Task: estimate the GW (G0W0 from LDA) result for wurtzite MgO.
Answer: calculated bandgap 6.12 eV
Experiment gives MgO (rocksalt, Fm-3m) a band gap of 7.77 eV (300 K).

Q: What does WC give for CsRbCl2 (space group R-3m)?
A: The calculated lowest direct bandgap is 4.825 eV.

Task: estimate the PBE result for Ni4AuCuSn2 intermetallic (space group R-3m).
Answer: density of electronic states g(E) within roughly 0.2 eV on either side of the Fermi level 0.508 states/eV per atom

Q: What does PBEsol give for Sn2Si3Ge4C (space group P3m1) (pressure: 8 GPa) (remark: doubtful: the k-mesh, or the interpolation on it, may be too coarse)?
A: The N(EF) is 0.258 states/eV per atom.

Task: estimate the PBEsol result for the iron vanadium arsenide FeVAs2 (space group P-3m1).
Answer: atomic volume 14.3 Å3/atom

Task: estimate the PBEsol result for Au4VO4 (space group I-42m).
Answer: formation energy per atom -0.74 eV per atom

Task: estimate the PBE result for In2NP (space group R3m) (+2% biaxial strain in (0001), no Poisson relaxation).
Answer: strain energy per atom 8.361 meV atom⁻¹ and ⟨σ∥⟩ (tension positive) 3.187 GPa

Q: What does LDA give for the palladium copper antimonide Pd3Cu3Sb2 (space group Pmm2) (at the lattice parameters of Ag3Cu3Sb2)?
A: The density of electronic states g(E) within roughly 0.2 eV on either side of the Fermi level is 0.437 states/eV per atom.

Q: What does PBEsol give for sphalerite-type CdSe (biaxially strained by -1% in the (001) plane)?
A: The harmonic average of the effective mass of holes over crystal directions is 0.121 m_e, the strain energy per atom is 0.822 meV atom⁻¹ and the ⟨σ∥⟩ (tension positive) is -0.427 GPa.
In the lab, unstrained CdSe (P63mc) shows a hole mass of 0.6 m_e (density-of-states).

Q: What does SevenNet-l3i5 (machine-learned potential) give for ordered Ca3Sn0.5Ge0.5O (space group P4/mmm)?
A: The Hill shear modulus is 33.76 GPa, the E_Hill is 85.10 GPa, the second-order elastic constant C11 is 106.3 GPa, the second-order elastic constant C12 is 31.69 GPa, the second-order elastic constant C13 is 39.04 GPa and the second-order elastic constant C33 is 100.3 GPa.

Task: estimate the SevenNet-0 (machine-learned potential) result for Pt4Ni4GeSi7 (space group Pm) (-3.6% biaxial strain in the (001) plane).
Answer: strain energy per atom 22.40 meV atom⁻¹ and ⟨σ∥⟩ (tension positive) -7.030 GPa

Task: estimate the PET-OMAD-S (machine-learned potential) result for ZrCuPb intermetallic (space group P63/mmc).
Answer: atomic volume 19.1 Å3/atom

Task: estimate the PBE+D4 result for the gallium aluminum nitride Ga5AlN6 (space group R3) (remark: doubtful: it includes the strain energy of another functional's geometry).
Answer: formation energy per atom -0.80 eV per atom

Q: What does PBE give for ordered ZnS0.875Se0.125 (space group P3m1) (biaxially strained by -0.75% in the (0001) plane)?
A: The strain energy per atom is 1.322 meV atom⁻¹ and the ⟨σ∥⟩ (tension positive) is -1.097 GPa.

Task: estimate the MACE-MPA-0+D3(BJ) (machine-learned potential) result for Y4As2Se3 (space group P-6m2) (remark: without LO-TO splitting).
Answer: ω_max(Γ) 229 cm-1

Task: estimate the vdW-DF2 result for the indium antimonide InSb.
Answer: atomic volume 40.8 Å3/atom
Measurements on it find a volume of 34.12 Å³/atom (diffraction).